First-principles data

crystal; symmetry; case; functional; remark; result; experiment
Nb3AsP2; C2, monoclinic; +0.8% biaxial strain in the (100) plane; r2SCAN meta-GGA; doubtful: the k-mesh, or the interpolation on it, may be too coarse; shortest As–neighbor distance in the first coordination shell 2.588 Å; -
In4P3Sb; Amm2, orthorhombic; -; r2SCAN meta-GGA; without LO-TO splitting; maximum zone-center phonon frequency (no LO-TO splitting) 308 1/cm; -
rutile TiO2; P42/mnm; -; DFT (PBEsol); -; total energy with respect to the P42/nmc structure -95.94 meV/atom; -
zirconium(IV) selenide; I41/amd, tetragonal; -; SCAN; -; theoretical energy band gap 0.18 eV; ZrSe2 (P-3m1): band gap 1.2 eV
boron nitride; F-43m, cubic; -1.5% uniaxial strain along [111]; GFN1-xTB (tight binding); without LO-TO splitting; maximum zone-center phonon frequency (no LO-TO splitting) 1046 1/cm; unstrained BN (zinc blende (cubic), F-43m): highest zone-centre phonon 1056 cm⁻¹ (Raman scattering)
V2CoAu; P4/mmm; -; DFT (PBEsol); -; cell volume per atom 13.4 Å^3/atom; -
zinc germanium dinitride; P-6m2, hexagonal; -; DFT (PBE); -; "mean density of states in a window of roughly ±0.2 eV centred on EF 0.249 states/eV per atom; average electron speed at the Fermi level 2.945 10⁵ m/s"; -
B1 indium mononitride; -; -; PET-OMat-S (machine-learned potential); -; bulk modulus B 150 GPa; bulk modulus 163 GPa (rock-salt, high-pressure phase, zero-pressure value, energy-dispersive XRD)
PdPtTi2Si4; Pm, monoclinic; -3.6% biaxial strain in the (100) plane; rVV10; -; "mean density of states in a window of roughly ±0.2 eV centred on EF 0.572 states/eV per atom; energy difference ΔE with respect to the unstrained lattice 12.06 meV/atom; average in-plane stress (tensile positive) -3.121 GPa"; -
PtRu3; Pm-3m, cubic; -; rev-vdW-DF2; -; bulk modulus B 316 GPa; -
tetragonal lead(II) titanate; P4mm, tetragonal; -; HSE06 hybrid DFT; -; theoretical smallest direct gap 3.554 eV; -
CuCdPdEu; F-43m, cubic; -; SevenNet-0 (machine-learned potential); -; cell volume per atom 20.6 Å^3/atom; -
RbAgCl2; P-3m1; -; rSCAN; doubtful; hole eff. mass (directional harmonic avg.) 1.619 m_e; -
Al2Ga3As5; R3m, rhombohedral; -; GFN1-xTB (tight binding); without LO-TO splitting; maximum zone-center phonon frequency (no LO-TO splitting) 347 1/cm; -
InGaP2; P3m1; -0.8% biaxial strain in the (0001) plane; DFT (PBEsol); -; perpendicular strain ε⊥ along the (0001) normal 0.376 %; -
Mg5S4Se; R3m, rhombohedral; -; DFT (PBEsol); -; "theoretical density 2.351 g/cm³; mean distance to the closest neighbouring atom 2.455 Å; unit cell dimension a 4.033 Å; length of lattice vector c 49.45 Å; average distance from the Mg site to its 4 nearest neighbors 2.471 Å"; -
Cd4SeTe3; P3m1; -; r2SCAN meta-GGA; -; hole eff. mass (directional harmonic avg.) 0.238 m_e; -
Ge2SbScS5; P3m1, trigonal; -; DFT-LDA; doubtful: it includes the strain energy of another functional's geometry; ΔHf -0.79 eV/atom; -
Zn4GeSi3N8; P-4; +1.6% biaxial strain in the (110) plane; DFT-LDA; -; theoretical energy band gap 2.98 eV; -
Mo3Ta3N4; P4mm, tetragonal; -; PET-OMat-S (machine-learned potential); -; ΔHf -0.76 eV/atom; -
KTe2O6; Fd-3m, cubic; -; r2SCAN meta-GGA; without LO-TO splitting; maximum zone-center phonon frequency (no LO-TO splitting) 600 1/cm; -
Ge2Ga2Te5; P-3m1, trigonal; +1% biaxial strain in the (0001) plane; rev-vdW-DF2; -; average in-plane stress (tensile positive) 0.690 GPa; -
AlInSbAs; P3m1, trigonal; -; r2SCAN meta-GGA; -; cell volume per atom 28.9 Å^3/atom; -
orthorhombic ruthenium diboride; -; -; r2SCAN meta-GGA; -; distance from Ru to its farthest first-shell neighbor 2.273 Å; -